Simulation summary

Compound, Method, Formation energy [eV/atom], measured
cubic PbF₂, rev-vdW-DF2, -2.45, "formation enthalpy = -161.6 kcal/mol (β, 298 K)"
magnesiochromite (MgCr₂O₄), vdW-DF2, -2.61, "formation enthalpy = -1784 kJ/mol, or -2.641 eV/atom (298.15 K, assessed experimental thermochemistry)"